DFT results

According to DFT (r2SCAN), L12 Fe3Pt (space group Pm-3m) (-2.4% biaxial strain in the (110) plane) has a mean density of states in a window of roughly ±0.2 eV centred on E_F of 0.734 states/eV per atom, an average electron speed at the Fermi level of 3.568 10⁵ m/s, a spin polarization near the Fermi level of -69.57 %, a maximum atom-resolved spin moment of 3.088 μB, a strain energy of -0.041 meV atom⁻¹ and a mean in-plane stress (negative in compression) of -2.654 GPa. In the lab, unstrained Fe3Pt (ordered fcc, Pm-3m) shows an ordered moment of 2.7 μB (for Fe).
According to r2SCAN+rVV10, CaN2Cl2 (space group C2/m, #12) has an electron effective mass m* of 1.64 m_e.
According to GAM, NaGeCl3 (space group R3c, #161) (+2.25% biaxial strain in the (0001) plane) (remark: without LO-TO splitting) has a highest-frequency Γ mode without LO–TO splitting of 280 1/cm.
At the DFT-PBEsol level, CaReF6 (space group R-3, #148) (remark: doubtful) shows an electron effective mass m* of 3.29 m_e.
At the DFT (r2SCAN) level, AgZn3InS5 (space group P1) (at 1 GPa) shows a total (electronic + ionic) dielectric constant of 9.
At the hybrid DFT (HSE06) level, ZnPbHg2SeTe3 (space group Pmm2) (on the lattice of ZnCdHg2SeTe3) shows a lowest zone-centre optic mode frequency (negative when imaginary) of -29.21 1/cm.
According to PET-OMat-S (machine-learned potential), InGa4AlNAs5 (space group Cm) has a heat of formation of -0.3 eV atom⁻¹.
According to SCAN+rVV10, anti-ThCr2Si2-type Gd2BiO2 (+2% biaxial strain in the (001) plane) has a calculated E_gap of 0.0 eV.
At the DFT-PBEsol level, Heusler ScPd2Sn (+2% uniaxial strain along [001]) shows a phonon contribution to the basal-plane electrical resistivity at room temperature of 54.90 micro-ohm cm, a phonon-limited electrical resistivity ρ_c at room temperature of 50.83 micro-ohm cm, an electron-phonon coupling strength λ of 0.768 and a mean free path l_e of conduction electrons at room temperature of 3.282 nm. Measurements on unstrained ScPd2Sn (Fm-3m) find an electron–phonon coupling constant of 0.52 (polycrystal, by McMillan's formula, inverted McMillan formula from Tc and the Debye temperature). Measurements on unstrained ScPd2Sn (Fm-3m) find a resistivity of 86.38 μΩ cm (polycrystal, 300 K, ac van der Pauw four-probe).
At the SevenNet-0 (machine-learned potential) level, Pt4Pd6LiCu (space group I4/mmm, #139) shows a heat of formation of -0.1 eV atom⁻¹.
At the DFT (r2SCAN) level, MgBi2O4 (space group C2/m) shows a calculated E_gap of 2.6 eV.
At the r2SCAN+D3(BJ) level, H5NCl2 (space group Imm2, #44) (at 2 GPa) shows a lowest zone-centre optic mode frequency (negative when imaginary) of 111.4 1/cm.
According to mBEEF, Mg2HfPt3 (space group P4/mmm, #123) has a mean density of states in a window of roughly ±0.2 eV centred on E_F of 0.344 states/eV per atom.
According to PBEsol+DMFT, ScTiCu4Al2 (space group P4/mmm, #123) has a calculated E_gap of 0.0 eV.
At the HLE16 level, CsBa2TaO5 (space group Immm, #71) (on the lattice of RbBa2TaO5) shows a calculated E_gap of 3.4 eV.
According to MEAM (force field), D022 VNi3 (space group I4/mmm) (+1.6% uniaxial strain along [001]) has a lowest zone-centre optic mode frequency (negative when imaginary) of 73.30 1/cm.
According to DFT (r2SCAN), ScGaAl2N4 (space group Cmmm) (+2.4% uniaxial strain along [100], other dimensions held) has a strain energy of 7.915 meV atom⁻¹ and a σ (uniaxial, tension positive) of 11.26 GPa.
According to DFT-PBEsol, Ba3CaSn2Bi2 (space group Fmmm, #69) has a bulk modulus K of 34 GPa.
According to hybrid DFT (HSE06), Hf2SiN (space group P63/mmc) has a lowest zone-centre optic mode frequency (negative when imaginary) of 69.89 1/cm.
According to DFT (LDA), rock-salt strontium oxide (space group Fm-3m, #225) (-0.5% uniaxial strain along [110]) has an average volume per atom of 16 Å3/atom. Experimentally, unstrained SrO (Fm-3m) has a volume of 17.01 Å³/atom (diffraction).
According to DFT-PBEsol, SrThCl6 (space group R-3, #148) (+1.5% shear strain between [11-20] and [0001]) has a total (electronic + ionic) dielectric constant of 7.
According to DFT (LDA), Ca2Al2Se5 (space group Ima2, #46) has a heat of formation of -1.3 eV atom⁻¹.
According to DFT-PBEsol, LaNiO4 (space group P-1) (-1% uniaxial strain along [001]) has a mean density of states in a window of roughly ±0.2 eV centred on E_F of 0.518 states/eV per atom, a spin polarization near the Fermi level of -79.60 %, a maximum atom-resolved spin moment of 0.517 μB, a strain energy of 0.344 meV atom⁻¹ and a σ (uniaxial, tension positive) of -0.841 GPa.
At the optB88-vdW level, LaCd2 (space group Fd-3m, #227) shows a heat of formation of -0.4 eV atom⁻¹.